pyrite-type osmium diselenide by PBEsol => calculated density 11.02 g/cm3, average nearest-neighbor distance ⟨dNN⟩ 2.469 Å, lattice constant a 5.943 Å, average Os-site bond length (6 nearest neighbors) 2.469 Å; vs experimental value: a = 5.94 Å (C2 (pyrite type), diffraction)
cubic boron monoarsenide, under uniaxial strain of -0.75% in the [110] direction by PBEsol => calculated density 5.250 g/cm3, average nearest-neighbor distance ⟨dNN⟩ 2.062 Å, shortest B–X distance (X in the first shell) 2.062 Å, distance from boron to the furthest atom in its first coordination sphere 2.068 Å, mean strain normal to the load axis 0.105 %; vs experimental value: unstrained BAs (zincblende, F-43m): density = 5.22 g/cm³ (300 K)
platinum by PBEsol => calculated density 21.55 g/cm3, average nearest-neighbor distance ⟨dNN⟩ 2.770 Å, lattice constant a 3.918 Å, average Pt-site bond length (12 nearest neighbors) 2.770 Å; vs experimental value: density = 21.45 g/cm³ (pure), a = 3.924 Å (291 K, X-ray diffraction)
ordered Al0.25In0.75 (space group I4/mmm) by r2SCAN => calculated density 6.420 g/cm3, average nearest-neighbor distance ⟨dNN⟩ 3.183 Å, lattice constant a 4.781 Å, c-axis lattice parameter 8.406 Å, average bond length from In to its 12 closest atoms 3.249 Å, average bond length from Al to its 12 closest atoms 3.249 Å
Ge2 Si2 V1 W1 (space group P4/mmm) by PBEsol => calculated density 8.781 g/cm3, average nearest-neighbor distance ⟨dNN⟩ 2.614 Å, lattice constant a 3.212 Å, c-axis lattice parameter 7.997 Å, average V-site bond length (10 nearest neighbors) 2.631 Å
Fe1 S1 Se1 (space group P2/m), superlattice period 1 + 1 by PBEsol => calculated density 6.347 g/cm3, average nearest-neighbor distance ⟨dNN⟩ 2.255 Å, lattice constant a 4.580 Å, cell length b 3.452 Å, c-axis lattice parameter 5.530 Å, β (conventional cell) 92.54 degrees
wolfram by PBEsol => calculated density 19.43 g/cm3, average nearest-neighbor distance ⟨dNN⟩ 2.733 Å, lattice constant a 3.156 Å, average W-site bond length (8 nearest neighbors) 2.733 Å; vs experimental value: density = 19.25 g/cm³ (bcc, 293 K, X-ray diffraction), a = 3.15 Å (bcc, 298 K)
dolomite-type MgB2SnO6 by PBEsol => calculated density 4.499 g/cm3, average nearest-neighbor distance ⟨dNN⟩ 1.524 Å, lattice constant a 4.729 Å, c-axis lattice parameter 14.90 Å, average Mg-site bond length (6 nearest neighbors) 2.104 Å; vs experimental value: a = 4.707, c = 14.93 Å (diffraction)
cubic titanium(IV) carbide by PBEsol => calculated density 5.021 g/cm3, average nearest-neighbor distance ⟨dNN⟩ 2.147 Å, lattice constant a 4.295 Å, average Ti-site bond length (6 nearest neighbors) 2.147 Å; vs experimental value: density = 4.93 g/cm³ (face-centred cubic, 298 K), a = 4.328 Å (B1 (NaCl), MC_x)
Mo1 S4 Sr1 (space group I4_1/a) by r2SCAN => calculated density 3.283 g/cm3, average nearest-neighbor distance ⟨dNN⟩ 2.342 Å, lattice constant a 6.353 Å, c-axis lattice parameter 15.63 Å, mean radius of the first coordination shell around the sulfur site 2.191 Å
TaMoCS (space group P3m1) by PBEsol => calculated density 10.60 g/cm3, average nearest-neighbor distance ⟨dNN⟩ 2.287 Å, lattice constant a 3.047 Å, c-axis lattice parameter 6.255 Å, average S-site bond length (6 nearest neighbors) 2.485 Å
hcp elemental lithium by PBEsol => calculated density 0.571 g/cm3, average nearest-neighbor distance ⟨dNN⟩ 3.054 Å, lattice constant a 3.058 Å, c-axis lattice parameter 4.984 Å, average Li-site bond length (12 nearest neighbors) 3.056 Å; vs experimental value: density = 0.544 g/cm³ (hcp, 78 K, X-ray diffraction), a = 3.111 Å (alpha, hcp (Mg type), below 72 K)
Nb1 W1 (space group Pm-3m) by PBEsol => calculated density 13.94 g/cm3, average nearest-neighbor distance ⟨dNN⟩ 2.777 Å, lattice constant a 3.207 Å, average Nb-site bond length (8 nearest neighbors) 2.777 Å
rock-salt yttrium monoarsenide (space group Fm-3m), (001) biaxial strain, ε = -1.5% by PBEsol => calculated density 5.882 g/cm3, average nearest-neighbor distance ⟨dNN⟩ 2.831 Å, shortest Y–X distance (X in the first shell) 2.831 Å, distance from yttrium to the furthest atom in its first coordination sphere 2.885 Å, strain perpendicular to the (001) plane 0.369 %; vs experimental value: unstrained YAs (Fm-3m): density = 5.59 g/cm³ (298 K)
C2 Ta1 V1 (space group P-6m2) by r2SCAN => calculated density 8.921 g/cm3, average nearest-neighbor distance ⟨dNN⟩ 2.074 Å, lattice constant a 3.593 Å, c-axis lattice parameter 4.261 Å, average V-site bond length (4 nearest neighbors) 2.088 Å
cobalt arsenide sulfide (space group P2_13) by PBEsol => calculated density 6.629 g/cm3, average nearest-neighbor distance ⟨dNN⟩ 2.266 Å, lattice constant a 5.498 Å, average Co-site bond length (6 nearest neighbors) 2.287 Å; vs experimental value: density = 6.275 g/cm³ (cobaltite, NiSbS type, 298 K, X-ray diffraction), a = 5.61 Å (cobaltite)